Formula, Symmetry, System, Functional, Remark, Result, experimental value
Ta4ZrNbW2Co4, Amm2, -, HSE06 hybrid DFT, -, average volume per atom 15.2 Å3/atom, -
Sc3HfAl2C2 (scandium hafnium aluminum carbide), P3m1, on the lattice of Sc3HfSn2C2, DFT-LDA, -, DOS near EF (about ±0.2 eV) 0.667 states/eV per atom, -
Zr2Sn intermetallic, I4/mcm, -, TM, -, DOS near EF (about ±0.2 eV) 0.504 states/eV per atom, -
CaNiSi2 (calcium nickel silicide), P6_3/mmc, -, MACE-MPA-0 (machine-learned potential), without LO-TO splitting, ω_max(Γ) 326 cm⁻¹, -
rutile GeO2, P4_2/mnm, +2.4% uniaxial strain along [110], revM11, -, calculated minimum vertical band gap 9.509 eV, "unstrained GeO2 (rutile, P42/mnm): band gap = 4.68 eV (10 K, optical absorption)"
CdZn7Se2Te6, Pmm2, -, r2SCAN meta-GGA, without LO-TO splitting, ω_max(Γ) 205 cm⁻¹, -
Sr2ScTaO6 (strontium scandium tantalum oxide), P4/mmm, on the lattice of Ba2ScTaO6, SOGGA, -, calculated energy band gap 2.88 eV, -
La4Lu3ScO12 (lanthanum lutetium scandium oxide), P-1, -, DFT (PBEsol), -, frequency of the highest optical mode at Γ in the computed cell 638.0 cm⁻¹; mixing enthalpy with respect to Pnma LaLuO3 and Pnma LaScO3 5.703 meV/atom, -
NaCO3, R-3c, -, DFT (PBEsol), -, reflectance R at λ = 589 nm 26.30 %; refractive index n (λ = 589 nm) 1.571; extinction coefficient at 589 nm 1.385; refractive index n (λ = 193 nm) 1.705; extinction coefficient at 193 nm 0.012, "NaCO3 (phase not stated): refractive index = 1.41 (single crystal, least principal value, immersion)"
Nb5Mo intermetallic, Cmmm, -, DFT (PBEsol), -, DOS near EF (about ±0.2 eV) 1.238 states/eV per atom, -
LaYO3 (lanthanum yttrium oxide), P2/m, -, HSE06 hybrid DFT, -, calculated energy band gap 5.20 eV, -
Ti3Ta2NbW3Al3, Cmm2, -, r2SCAN meta-GGA, -, mass density 10.36 g cm⁻³; mean nearest-neighbour (NN) spacing 2.755 Å; cell parameter a 4.640 Å; length of lattice vector b 13.92 Å; unit-cell edge length c 6.109 Å; average distance between Nb and its 14 nearest neighbours 2.968 Å, -